Relaxed structures from a DFT study of H on F's site in YF3 (Pnma)

They can include metastable forms and reference structures, such as a clean host or a free molecule. Learned potentials proposed many of the starting structures, and made any amorphous part.

A periodic cell (F71HY24, charge -2), relaxed in DD-RSH-CAM with forces of up to 0.11 eV/Å left:
96
Lattice="6.3732 -6.8609 4.3766 -6.3732 -6.8609 -4.3766 6.3732 0 -8.7532" pbc="T T T"
F 2.181 -6.435 -11.488
Y 2.337 -8.571 -10.653
F 1.047 -7.324 -9.322
F 3.03 -5.089 -9.187
Y 5.573 -1.719 -9.068
Y 5.547 -8.577 -9.032
Y 0.864 -4.874 -8.621
F 3.37 -8.611 -8.356
F 5.341 -10.73 -8.186
F -1.006 -6.362 -8.204
F 5.32 -6.401 -8.231
F 5.359 -3.869 -8.201
F 6.632 -8.417 -7.171
F 8.535 -10.778 -7.081
F 2.132 -10.735 -7.129
F 2.224 -6.49 -7.141
F 8.54 -6.391 -7.121
F 8.532 -3.858 -7.098
F 0.159 -8.582 -6.955
F 6.557 -1.702 -7.022
F 2.177 -4.08 -6.93
Y 4.001 -12.054 -6.843
Y 4.056 -5.194 -6.776
F 6.186 -12.208 -6.265
Y 2.385 -8.566 -6.298
F 6.23 -5.11 -6.175
Y 8.612 -8.668 -6.125
F -0.22 -5.138 -6.064
F 4.183 -9.895 -5.997
F 4.279 -7.327 -5.996
F 4.181 -2.986 -6.015
F 4.164 -0.429 -6.031
F -2.122 -7.286 -5.944
H 6.841 -10.055 -5.576
F 7.34 -7.192 -5.018
F 1.058 -9.859 -4.921
F -5.293 -7.294 -4.909
F 1.054 -7.296 -4.926
F 1.013 -2.991 -4.931
F 7.385 -2.985 -4.941
F 3.006 -12.021 -4.807
F -3.343 -5.16 -4.756
F 9.403 -5.14 -4.78
F 3.076 -5.188 -4.715
Y 5.494 -1.649 -4.676
Y -0.801 -8.591 -4.642
Y 5.631 -8.673 -4.529
Y 0.864 -12.04 -4.12
Y 0.863 -5.129 -4.13
Y 7.187 -5.11 -4.123
F 9.899 -8.494 -3.976
F -2.995 -8.578 -3.941
F 3.331 -8.583 -3.916
F 11.692 -6.426 -3.918
F -1.004 -10.742 -3.797
F 5.282 -10.734 -3.76
F -0.993 -6.432 -3.784
F 5.347 -6.373 -3.792
F -1.025 -3.873 -3.789
F 5.333 -3.843 -3.819
F 3.509 -1.697 -3.756
F 8.454 -6.43 -2.797
F 2.177 -13.296 -2.71
F 2.154 -10.763 -2.734
F 2.124 -6.403 -2.735
F 2.163 -3.848 -2.743
F 0.169 -8.597 -2.6
Y 4.025 -5.146 -2.453
F 0.182 -1.715 -2.547
Y 4.043 -12.029 -2.417
Y -2.322 -5.15 -2.444
Y 8.494 -8.702 -2.258
F 6.232 -8.446 -2.34
Y 2.356 -8.585 -1.899
Y 2.394 -1.72 -1.894
F -0.153 -12.033 -1.761
F -0.153 -5.12 -1.757
F 6.198 -5.124 -1.746
F -2.144 -9.866 -1.639
F 4.182 -9.881 -1.586
F -2.144 -7.3 -1.631
F 4.134 -7.252 -1.568
F -2.151 -3.011 -1.631
F 4.239 -3.019 -1.572
F 1.031 -9.885 -0.562
F 1.025 -7.27 -0.611
F 7.417 -7.298 -0.51
F 1.08 -3.007 -0.54
F 3.021 -5.115 -0.405
Y 5.494 -8.559 -0.209
Y 0.826 -12.022 0.294
Y 0.849 -5.157 0.286
F 3.317 -8.614 0.422
F 5.338 -6.411 0.563
Y 4.025 -5.172 1.94
F 4.218 -7.321 2.69

A periodic cell (F71HY24, charge -3, net moment 1 μB), relaxed in DD-RSH-CAM with forces of up to 0.14 eV/Å left:
96
Lattice="6.3732 -6.8609 4.3766 -6.3732 -6.8609 -4.3766 6.3732 0 -8.7532" pbc="T T T"
F 2.204 -6.428 -11.471
Y 2.35 -8.571 -10.642
F 1.046 -7.373 -9.328
F 3.229 -5.224 -9.091
Y 5.583 -1.711 -9.088
Y 5.574 -8.582 -9.031
Y 1.005 -4.613 -8.756
F 3.385 -8.617 -8.358
F 5.346 -10.735 -8.21
F -1.145 -6.457 -8.218
F 5.384 -6.418 -8.213
F 5.395 -3.86 -8.201
F 6.691 -8.45 -7.231
F 2.138 -10.735 -7.142
F 2.276 -6.522 -7.074
F 8.551 -6.295 -7.138
F 8.551 -3.822 -7.116
F 0.164 -8.597 -6.952
F 6.576 -1.698 -7.044
Y 4.018 -12.046 -6.854
F 2.185 -4.068 -6.924
Y 4.065 -5.208 -6.81
F 6.217 -12.139 -6.301
Y 2.377 -8.569 -6.307
F 6.222 -5.09 -6.167
F 4.17 -0.429 -6.065
F 4.172 -9.89 -5.999
F 4.317 -7.343 -5.988
F -0.276 -5.158 -5.99
F 4.195 -2.984 -6.028
Y 8.535 -8.845 -5.918
F -2.121 -7.317 -5.943
H 6.735 -9.905 -5.574
F 7.283 -7.169 -5.017
F 7.398 -3.005 -4.952
F 2.982 -12.018 -4.855
F 1.052 -9.867 -4.931
F -5.278 -7.294 -4.921
F 1.043 -7.305 -4.92
F 1.007 -2.997 -4.938
F -3.35 -5.211 -4.835
F 9.421 -5.137 -4.772
F 3.083 -5.181 -4.718
Y 5.499 -1.639 -4.677
Y -0.802 -8.593 -4.634
Y 5.55 -8.61 -4.47
Y 0.864 -12.038 -4.123
Y 0.859 -5.137 -4.13
Y 7.192 -5.109 -4.137
F 9.91 -8.491 -3.969
F -2.987 -8.575 -3.936
F 3.289 -8.576 -3.924
F 11.713 -6.423 -3.918
F -1.005 -10.743 -3.803
F 5.284 -10.741 -3.789
F -0.996 -6.442 -3.764
F 5.33 -6.358 -3.791
F -1.026 -3.866 -3.784
F 5.342 -3.84 -3.819
F 3.483 -1.739 -3.785
F 2.171 -10.768 -2.761
F 8.458 -6.431 -2.813
F 2.158 -3.841 -2.754
F 2.186 -13.313 -2.746
F 2.133 -6.398 -2.748
F 0.184 -8.602 -2.61
F 0.191 -1.707 -2.567
Y 4.07 -12.049 -2.458
Y 4.02 -5.128 -2.469
Y -2.292 -5.156 -2.417
F 6.241 -8.424 -2.327
Y 8.518 -8.69 -2.23
Y 2.377 -8.588 -1.871
Y 2.4 -1.715 -1.908
F -0.125 -12.05 -1.792
F -0.124 -5.121 -1.767
F 6.203 -5.122 -1.757
F -2.129 -9.878 -1.639
F 4.218 -9.881 -1.639
F -2.116 -7.322 -1.634
F 4.163 -7.232 -1.631
F -2.104 -3.035 -1.628
F 4.24 -3.018 -1.579
F 1.026 -9.907 -0.612
F 1.041 -7.261 -0.64
F 1.093 -2.996 -0.563
F 7.422 -7.293 -0.516
F 3.029 -5.1 -0.443
Y 5.489 -8.56 -0.22
Y 0.856 -12.027 0.263
F 3.341 -8.591 0.278
Y 0.875 -5.148 0.281
F 5.336 -6.411 0.535
F 2.235 -10.797 1.523
Y 4.033 -5.189 1.943
F 4.27 -7.311 2.686

A periodic cell (F71HY24, charge -4), relaxed in DD-RSH-CAM with forces of up to 0.11 eV/Å left:
96
Lattice="6.3732 -6.8609 4.3766 -6.3732 -6.8609 -4.3766 6.3732 0 -8.7532" pbc="T T T"
F 2.201 -6.365 -11.468
Y 2.369 -8.554 -10.632
F 1.08 -7.338 -9.303
Y 5.602 -1.648 -9.061
Y 5.563 -8.553 -9.009
F 3.301 -5.492 -8.795
Y 1.083 -4.742 -8.789
F 3.378 -8.618 -8.31
F 5.362 -10.724 -8.186
F -1.146 -6.491 -8.22
F 5.377 -3.856 -8.213
F 5.461 -6.428 -8.14
F 6.662 -8.485 -7.187
F 2.131 -10.748 -7.125
F 8.551 -6.255 -7.133
F 8.559 -3.793 -7.118
F 0.171 -8.594 -6.958
F 6.576 -1.675 -7
Y 4.023 -12.063 -6.859
F 2.221 -6.557 -6.907
F 2.178 -4.094 -6.906
Y 4.063 -5.237 -6.728
F 6.126 -12.225 -6.23
Y 2.368 -8.595 -6.248
F 6.241 -5.061 -6.15
F 4.154 -0.462 -6.069
F 4.184 -9.916 -5.99
Y 8.564 -8.968 -5.974
F 4.335 -7.37 -5.988
F -2.132 -7.334 -5.973
F 4.201 -3.006 -6.026
F -0.338 -5.18 -5.941
H 6.815 -10.048 -5.636
F -3.507 -5.314 -5.073
F 7.316 -7.202 -5.015
F 2.989 -12.017 -4.864
F 1.014 -9.875 -4.934
F -5.276 -7.279 -4.92
F 1.01 -7.325 -4.859
F 0.986 -3.021 -4.937
F 7.418 -2.988 -4.942
F 9.43 -5.119 -4.765
F 3.07 -5.18 -4.662
Y 5.505 -1.65 -4.677
Y -0.836 -8.56 -4.607
Y 5.612 -8.669 -4.537
Y 0.85 -12.04 -4.14
Y 7.205 -5.127 -4.14
F 3.283 -8.582 -3.958
F 9.917 -8.464 -3.981
Y 0.743 -5.147 -4.048
F -3.01 -8.564 -3.924
F 11.735 -6.393 -3.914
F 5.348 -10.759 -3.785
F -1.022 -10.735 -3.797
F 5.342 -6.349 -3.834
F -1.064 -3.838 -3.753
F 5.354 -3.838 -3.829
F 3.492 -1.778 -3.794
F -1.049 -6.458 -3.744
F 2.177 -13.354 -2.849
F 2.16 -10.748 -2.816
F 8.462 -6.44 -2.82
F 2.11 -6.4 -2.722
F 2.127 -3.841 -2.73
F 0.169 -8.571 -2.616
F 0.223 -1.673 -2.603
Y 4.057 -12.053 -2.506
Y 4.007 -5.121 -2.498
F 6.249 -8.486 -2.382
Y 8.519 -8.73 -2.263
Y -2.444 -5 -2.133
Y 2.367 -8.563 -1.888
Y 2.39 -1.706 -1.926
F -0.11 -12.039 -1.802
F 6.198 -5.122 -1.779
F 4.198 -7.221 -1.714
F -0.132 -5.098 -1.73
F -1.998 -2.885 -1.656
F -2.128 -9.862 -1.617
F 4.187 -9.882 -1.642
F -2.146 -7.317 -1.584
F 4.227 -3.02 -1.577
F 0.964 -9.862 -0.677
F 1.039 -7.255 -0.625
F 7.392 -7.299 -0.581
F 1.084 -2.962 -0.55
F 3.031 -5.1 -0.455
Y 5.497 -8.571 -0.246
F 3.364 -8.43 0.21
Y 0.903 -11.961 0.265
Y 0.875 -5.122 0.286
F 5.337 -6.399 0.508
F 2.49 -10.608 1.081
Y 4.042 -5.176 1.941
F 4.321 -7.238 2.693

A periodic cell (F71HY24, charge +1, net moment 1 μB), relaxed in DD-RSH-CAM with forces of up to 0.16 eV/Å left:
96
Lattice="6.3732 -6.8609 4.3766 -6.3732 -6.8609 -4.3766 6.3732 0 -8.7532" pbc="T T T"
F 2.144 -6.408 -11.479
Y 2.342 -8.591 -10.693
F 1.008 -7.371 -9.293
F 2.993 -5.177 -9.153
Y 5.516 -8.586 -8.993
Y 5.532 -1.71 -9.012
Y 0.807 -5.355 -8.422
F 3.341 -8.588 -8.332
F 5.342 -13.278 -8.182
F 5.33 -10.73 -8.177
F -1.102 -6.45 -8.214
F 5.35 -6.446 -8.185
F 5.32 -3.878 -8.226
F 2.075 -3.851 -7.246
F 2.152 -10.752 -7.11
F 2.152 -6.463 -7.093
F 8.533 -6.396 -7.119
F 8.529 -3.862 -7.128
F 8.482 -10.676 -7
F 0.146 -8.573 -6.999
F 6.521 -1.739 -6.978
Y 4.021 -5.144 -6.854
Y 4.043 -12.006 -6.802
F 6.553 -8.699 -6.819
Y 8.8 -8.479 -6.427
Y 2.309 -8.611 -6.311
Y 2.336 -1.702 -6.321
F -0.17 -5.188 -6.203
F 6.206 -5.167 -6.157
F 6.248 -11.994 -6.111
F 4.173 -3.014 -6.055
F 4.193 -9.845 -5.989
F -2.175 -7.277 -5.999
F 4.198 -7.295 -6.031
F 4.221 -0.462 -6.034
F 1.032 -2.999 -4.981
F 1.019 -9.854 -4.929
F 7.425 -7.42 -4.915
F -5.346 -7.294 -4.927
F 1.011 -7.306 -4.928
F 7.402 -3.026 -4.932
F 3.064 -11.983 -4.75
F 9.39 -5.156 -4.807
F -3.354 -5.094 -4.752
F 2.985 -5.142 -4.845
Y 5.496 -1.778 -4.655
H 7.847 -9.832 -4.571
Y -0.863 -8.565 -4.618
Y 5.427 -8.495 -4.633
Y 0.843 -11.997 -4.123
Y 7.229 -5.151 -4.123
Y 0.839 -5.145 -4.123
F -3.032 -8.574 -3.958
F 3.307 -8.557 -3.972
F 9.668 -8.597 -4.036
F 3.334 -1.727 -3.981
F 5.571 -10.66 -3.93
F 5.33 -6.403 -3.851
F -1.033 -3.867 -3.851
F -1.035 -10.721 -3.828
F -1.047 -6.41 -3.82
F 5.32 -3.883 -3.843
F 2.151 -3.872 -2.752
F 2.146 -13.267 -2.737
F 2.143 -10.72 -2.726
F 6.559 -8.554 -2.665
F 2.147 -6.413 -2.733
F 8.541 -6.419 -2.746
F 0.156 -8.568 -2.574
F 0.175 -1.708 -2.632
Y 4.006 -12 -2.439
Y -2.35 -5.138 -2.438
Y 4.031 -5.131 -2.43
Y 2.328 -8.571 -1.926
Y 2.335 -1.71 -1.941
F -0.158 -11.987 -1.762
F -0.172 -5.147 -1.776
F 6.217 -5.146 -1.792
F 4.255 -9.852 -1.709
F 4.236 -7.304 -1.672
F -2.137 -2.956 -1.679
F -2.145 -9.844 -1.629
F -2.158 -7.303 -1.625
F 4.217 -2.977 -1.642
F 7.416 -7.295 -0.571
F 1.023 -2.982 -0.562
F 1.039 -9.839 -0.505
F 1.041 -7.315 -0.5
F 3.022 -5.144 -0.414
Y 5.559 -8.576 -0.293
Y 0.836 -5.123 0.245
Y 0.838 -11.994 0.282
F 3.364 -8.568 0.342
F 5.346 -6.409 0.534
Y 4.054 -5.106 1.93
F 4.257 -7.268 2.714
